DFT results

Task: estimate the r²SCAN+D3(BJ)-ATM result for a (110) slab of Ti$_2$NbCN$_2$ (I4/mmm, tetragonal) (8.6 Å thick layer).
Answer: E$_{surf}$ 1.71 J/m²

Task: estimate the r²SCAN result for Ti$_9$Fe$_2$Au$_{16}$ (Imm2, orthorhombic) (pair in the middle configuration).
Answer: shortest Fe···Fe pair distance d$_{min}$ 3.435 Å

Q: What does TM give for the point defect Ca$_{\mathrm{Cu}}$ in Cu$_2$CdSiS$_4$ (Pmn2$_1$, orthorhombic) (1 of 8 replaced) (remark: doubtful: it includes the strain energy of another functional's geometry)?
A: The substitution energy E$_{sub}$ is -1.47 eV.

Task: estimate the SevenNet-l3i5 (machine-learned potential) result for the point defect V$_{\mathrm{Pd}}^{×}$ (site 2 of 2) in PtPd$_3$Se$_8$ (C2/m, monoclinic) (36-atom supercell, elemental reference states) (remark: doubtful: it includes the strain energy of another functional's geometry).
Answer: formation energy E$_f$ 1.36 eV

Q: What does GGA-PBEsol give for SrPb$_2$F$_6$ (Immm, orthorhombic)?
A: The atomic volume is 16.7 Å3/atom.

Task: estimate the DFT-LDA result for the point defect Sb$_{\mathrm{Ge}}$ (site 2 of 9) in Ge$_9$Si$_5$ (Cm, monoclinic) (1 of 27 replaced) (remark: doubtful: it includes the strain energy of another functional's geometry).
Answer: substitution energy E$_{sub}$ 1.02 eV

Q: What does HSE give for the point defect Nb$_{\mathrm{Si}}$ in beta-trisilicon tetranitride (P6$_3$/m, hexagonal) (Nb doping level: 16.7%) (remark: doubtful: differences from other cells or methods may come from unequal k-meshes, smearings or other settings)?
A: The max. atomic spin moment m$_s$ is 0.214 Bohr magnetons.

Q: What does HSE give for a (001) slab of In$_2$SnO$_5$ (Cmcm, orthorhombic) (5.2 Å thick layer)?
A: The E$_{surf}$ is 1.31 J/m².

Q: What does LC-ωPBE give for In$_4$Ta$_4$CO$_{15}$ (P1, triclinic)?
A: The calculated widest gap in the density of states around E$_F$ is 7.874 eV, the calculated ε(lowest unoccupied) − ε(highest occupied) is 7.874 eV and the max. atomic spin moment m$_s$ is 1.206 Bohr magnetons.

Q: What does AM05 give for the point defect S$_{\mathrm{N}}$ (next to 3 Hf and 3 Nb) in HfTiNbN$_3$ (P3m1, trigonal) (1 of 27 replaced) (remark: doubtful: the result may have an error that comes from the set-up or the analysis)?
A: The density of electronic states g(E) within roughly 0.4 eV on either side of the Fermi level is 0.408 states/eV per atom.

Q: What does GGA-PBEsol give for a (100) slab of Pb$_4$SnS$_5$ (I4/m, tetragonal) (13.9 Å thick layer)?
A: The E$_{surf}$ is 0.38 J/m².

Task: estimate the HISS result for a (100) slab of CaMnOS (Cmc2$_1$, orthorhombic) (9.4 Å thick layer) (remark: not the ground state).
Answer: max. atomic spin moment m$_s$ 4.217 Bohr magnetons

Q: What does r²SCAN give for the point defect Ta$_{\mathrm{Si}}^{×}$ in TaNb$_2$SiC$_4$ (P3m1, trigonal) (32-atom supercell, elemental reference states)?
A: The formation energy E$_f$ is -0.51 eV.

Q: What does GGA-PBEsol give for a thin (001)-oriented layer of LaBiO$_4$ (ca. 10 Å thick, in the ordered crystal's own setting)?
A: The calculated band gap E$_g$ is 0.64 eV.

Q: What does DFT-LDA give for the point defect Ca$_{\mathrm{Ti}}$ in ramsdellite titania (Pnma, orthorhombic) (Ca doping level: 25%)?
A: The M$_{tot}$ per cell is 2 Bohr magnetons and the max. atomic spin moment m$_s$ is 1.052 Bohr magnetons.

Task: estimate the HSE result for a (100) slab of GaAl$_2$AsSb$_2$ (I$\bar{4}$m2, tetragonal) (8.5 Å thick layer).
Answer: calculated direct band gap 1.468 eV

Q: What does PET-MAD-S 1.6 (machine-learned potential) give for a (10$\bar{1}$0) slab of rhombohedral polonium (12.4 Å thick layer)?
A: The E$_{surf}$ is 0.19 J/m².

Q: What does r²SCAN give for the point defect Sb$_{\mathrm{As}}$ (site 1 of 3) in Al$_6$PAs$_5$ (C222, orthorhombic) (1 of 10 replaced)?
A: The a is 5.690 Å, the b is 17.02 Å, the c-axis length is 5.689 Å, the ⟨d$_{NN}$⟩ (dopant site, 4-fold coordination) is 2.601 Å and the relative change in mean atomic volume is 2.182 %.

Task: estimate the r²SCAN+SOC result for the point defect Hf$_{\mathrm{Nb}}$ in TiNbWAl$_9$ (Cm, monoclinic) (1 of 5 replaced).
Answer: density of electronic states g(E) within roughly 0.4 eV on either side of the Fermi level 0.233 states/eV per atom

Task: estimate the DD-RSH-CAM result for a neutral O vacancy (3-fold site) in RbScSe2O6 (P63mc) (40-atom cell).
Answer: calculated widest gap in the density of states around E$_F$ 5.190 eV and calculated ε(lowest unoccupied) − ε(highest occupied) 5.190 eV
Measurements on undoped RbScSe2O6 (P63mc) find an optical gap of 4.9 eV (298 K, UV-vis diffuse reflectance).

Q: What does sX-LDA give for the (100) surface of BeCu2Br4 (I-42m) (5.6 Å film)?
A: The conduction band minimum below the vacuum level is 3.13 eV.

Task: estimate the GGA-PBEsol result for Cd5HgTe6 (P1).
Answer: calculated widest gap in the density of states around E$_F$ 0.329 eV and calculated ε(lowest unoccupied) − ε(highest occupied) 0.329 eV

Q: What does GGA-PBEsol give for ScSnGe2 (Cmcm)?
A: The atomic volume is 19.9 Å3/atom.

Task: estimate the WC result for a (110) slab of TiWB$_2$ (Amm2, orthorhombic) (6.6 Å thick layer).
Answer: density of electronic states g(E) within roughly 0.2 eV on either side of the Fermi level 0.432 states/eV per atom